PW91 predicts that InGaSeTe (space group No. 132) (remark: doubtful: it includes the strain energy of another functional's geometry) has a heat of formation of -0.4 eV per atom.
PET-OMat-S (machine-learned potential) gives Ga6N3P2As (space group No. 156) (biaxially strained by +1.2% in the (0001) plane) an elastic strain energy of 2.678 meV per atom and a direction-averaged in-plane stress σip (positive for tension) of 2.139 GPa.
PET-OMat-S (machine-learned potential) gives A15 V3As (under biaxial strain of +1.5% in the (110) plane, other dimensions fixed) an elastic strain energy of 7.099 meV per atom and a direction-averaged in-plane stress σip (positive for tension) of 5.602 GPa.
r2SCAN+D3(BJ) predicts that MoReS4 (space group No. 12) (+2% strain applied along the [001] axis) has a longest S–neighbour distance in the first coordination sphere of 2.467 Å and a mean lateral strain ε_lat of -0.416 %.
DFT-PBEsol gives Hf2ZrSi3N8 (space group P1) (+2% biaxial strain in the (010) plane, other dimensions held) a harmonic mean of the directional hole effective masses of 1.423 m_e, an elastic strain energy of 9.663 meV per atom and a direction-averaged in-plane stress σip (positive for tension) of 6.665 GPa.
PET-OMat-S (machine-learned potential) predicts that TaTi3Si4 (space group No. 47) (biaxially strained by +1% in the (100) plane) has an atomic volume of 15 Å³ per atom.
GFN1-xTB (tight binding) gives B3AlP3As (space group No. 156) an atomic volume of 14 Å³ per atom.
PBE+D3(BJ) predicts that ordered W0.75Mo0.25S2 (space group No. 187) has a calculated band gap of 0.8 eV. Experiment gives W0.75Mo0.25S2 (alloy, P63/mmc) a band gap of 2.27 eV (1 layer, 300 K, scanning tunnelling spectroscopy).
DFT-PBEsol predicts that 14H-silicon carbide (biaxially strained by +1.6% in the (0001) plane) (remark: doubtful) has an elastic strain energy of 8.709 meV per atom.
PBE+D3(BJ) gives Bi2S2ICl (space group No. 31) a heat of formation of -0.7 eV per atom.
DFT-PBEsol gives SnMoO4F2 (space group Pmmm) a calculated band gap of 0.0 eV.
bond-order (force field) predicts that wurtzite cadmium selenide (-3% strain applied along the [0001] axis) has an atomic volume of 27 Å³ per atom. In the lab, unstrained CdSe (P63mc) shows a volume of 28.05 Å³/atom (diffraction).
DFT (r2SCAN) predicts that ScP2S4I (space group No. 123) has an a-axis lattice constant of 4.430 Å, a lattice constant c of 9.996 Å, a mass per unit volume of 3.064 g/cm^3 and a mean nearest-neighbour (NN) spacing of 2.422 Å.
DFT (r2SCAN) predicts that Y2PN (space group No. 123) has an atomic volume of 19 Å³ per atom.
MACE-MPA-0+D3(BJ) (machine-learned potential) predicts that Zn6S3SeTe2 (space group No. 156) (biaxially strained by +0.8% in the (0001) plane) has an elastic strain energy of 1.006 meV per atom and a direction-averaged in-plane stress σip (positive for tension) of 0.869 GPa.
DFT (LDA) gives a 2D sheet of molybdenum disulphide a lowest zone-center optical phonon frequency (negative if imaginary) of 289.3 cm⁻¹.
DFT-PBEsol predicts that Ga2NP (space group No. 156) (-1.2% strain applied along the [0001] axis) has an electronic DOS in a window of about ±0.2 eV centered on the Fermi energy of 0.081 states/eV per atom, an elastic strain energy of 1.558 meV per atom and a stress along the uniaxial loading direction (positive for tension) of -2.705 GPa.
DFT (LDA) gives 3R-niobium disulfide an electronic DOS in a window of about ±0.2 eV centered on the Fermi energy of 0.858 states/eV per atom, a mean Fermi speed of 2.547 10⁵ m/s, a VRH shear modulus G of 32.42 GPa, an E_VRH of 82.84 GPa, an elastic stiffness coefficient c11 of 193.9 GPa and an elastic stiffness coefficient c12 of 67.12 GPa.
LAK gives Rb2Ge2Br3I3 (space group Cm) an effective mass of electrons of 0.08 m_e.
DFT-PBEsol predicts that Cd3Mg3SeTe5 (space group No. 8) has a mass per unit volume of 4.797 g/cm^3, a mean nearest-neighbour (NN) spacing of 2.730 Å, an a-axis lattice constant of 23.39 Å, a lattice constant b of 4.523 Å, a lattice constant c of 7.818 Å and a conventional unit cell angle β of 109.4 °.
DFT-PBE gives a 2D sheet of scandium(III) telluride (uniaxial strain of +2% parallel to the shortest primitive vector) a harmonic mean of the directional hole effective masses of 0.175 m_e, an elastic strain energy of 2.141 meV per atom and an in-plane uniaxial stress (+ tensile, − compressive) of 1.176 N/m.
PBE+U predicts that Na3Li3MnO4 (space group P63mc) has a magnetic moment per atom of 0.5 Bohr magnetons per atom.
DFT (LDA) predicts that Pd2AuHg (space group No. 225) (remark: without LO-TO splitting) has a highest Γ-point phonon frequency of 175 cm⁻¹.
DFT-PBE predicts that scandium tantalate (space group No. 36) (biaxially strained by +0.8% in the (100) plane) has an elastic strain energy of 0.803 meV per atom and a direction-averaged in-plane stress σip (positive for tension) of 1.639 GPa.